Calculated properties

Q: What does r2SCAN give for Sb2TeO6 [Aea2] (remark: doubtful)?
A: The orientationally averaged effective hole mass (harmonic average) is 1.178 mₑ.

Task: estimate the PBEsol result for the francium nickel fluoride Fr2NiF6 [No. 225] ((001)-plane biaxial strain: -0.75%) (remark: doubtful).
Answer: effective mass of electrons 5.03 mₑ

Q: What does PBEsol give for Cr2TiTe2Se2 [Cm]?
A: The volume per atom is 21.0 A^3/atom.

Q: What does HSE06 give for the cesium sodium zinc sulfide CsNaZnS2 [No. 15]?
A: The formation enthalpy is -1.13 eV atom⁻¹.

Task: estimate the LDA result for CoPt3Ni4 intermetallic [No. 44] (remark: doubtful: it includes the strain energy of another functional's geometry).
Answer: formation enthalpy -0.05 eV atom⁻¹

Task: estimate the PET-OMat-S (machine-learned potential) result for Mn2Zn3Al3 [Pmmm].
Answer: bulk modulus B 96 GPa

Task: estimate the PBEsol+D3 result for cubic CaSiO3 perovskite [No. 221].
Answer: volume per atom 9.1 A^3/atom
Measurements on CaSiO3 (P-1) find a volume of 12.18 Å³/atom (diffraction).

Q: What does PBEsol give for Y6As2SbBi3 [No. 12]?
A: The computed E_gap is 0.00 eV.